Ta2Nb3Ag [#65] by DFT-PBEsol (remark: without LO-TO splitting) -> highest Γ-point phonon frequency 212 cm-1
CuCo4NiGa2 [R-3m] by SevenNet-l3i5 (machine-learned potential) (remark: without LO-TO splitting) -> highest Γ-point phonon frequency 276 cm-1
Pd3Si [#221] by SG4 (remark: without LO-TO splitting) -> highest Γ-point phonon frequency 251 cm-1
niobium(IV) selenide [#88] by DFT (r2SCAN) (remark: without LO-TO splitting) -> highest Γ-point phonon frequency 322 cm-1
C6H10N2O4 [#72], at 1.5 GPa by rVV10 (remark: without LO-TO splitting) -> highest Γ-point phonon frequency 3130 cm-1
rock salt indium monophosphide [#225] by hybrid DFT (HSE06) (remark: without LO-TO splitting) -> highest Γ-point phonon frequency 151 cm-1 [experiment: InP (zinc blende, F-43m): highest zone-centre phonon = 305 cm⁻¹ (single crystal, 300 K, Raman scattering)]
magnesium tin nitride [#8] by DFT-PBEsol (remark: without LO-TO splitting) -> highest Γ-point phonon frequency 657 cm-1
Cr2Ga2Se5 [#164] by rVV10 (remark: without LO-TO splitting) -> highest Γ-point phonon frequency 243 cm-1
CsRb2MnO4 [#82] by DFT-PBEsol (remark: without LO-TO splitting) -> highest Γ-point phonon frequency 780 cm-1
RbKTe5 [#8] by MACE-MPA-0 (machine-learned potential) (remark: without LO-TO splitting) -> highest Γ-point phonon frequency 140 cm-1
Y2TeS [#166] by hybrid DFT (HSE06) (remark: without LO-TO splitting) -> highest Γ-point phonon frequency 315 cm-1
La3ScPt4 [#123] by SevenNet-0 (machine-learned potential) (remark: without LO-TO splitting) -> highest Γ-point phonon frequency 172 cm-1